Calculated properties

compound, space group, system, expt., theory, computed bandgap energy [eV]
GeSi7, No. 215, -, -, PBE0, 1.87
Ga2Te5(100) surface, No. 87, 7.9 Å thick layer, "Ga2Te5 (I4/m): smallest direct gap 1.36 eV (film, optical absorption corrected for scattering)", PBE, 1.17
4H-S2Sn, No. 186, -, "band gap 2.22 eV (4-layer polytype, optical absorption)", PBE+D3(BJ), 1.08
perovskite BaS3Zr(100) surface, No. 62, 10.8 Å thick layer, "bulk BaS3Zr (orthorhombic perovskite, Pnma): band gap 1.96 eV (single crystal, 80 K, photoluminescence)", PBE, 1.00
diamond cubic Si(001) surface, -, H-terminated 5.4 Å slab, bulk Si (Fd-3m): band gap 1.11 eV (300 K), r²SCAN, 2.27
AsLi3, No. 225, -, -, PBE+D3(BJ), 1.16
zinc-blende GaP(110) surface, -, 11.7 Å thick layer, GaP (F-43m): band gap 2.25 eV (p-type), PBEsol, 1.09
W3MoS5TeSe2, Pm, -, -, GLLB-SC, 1.35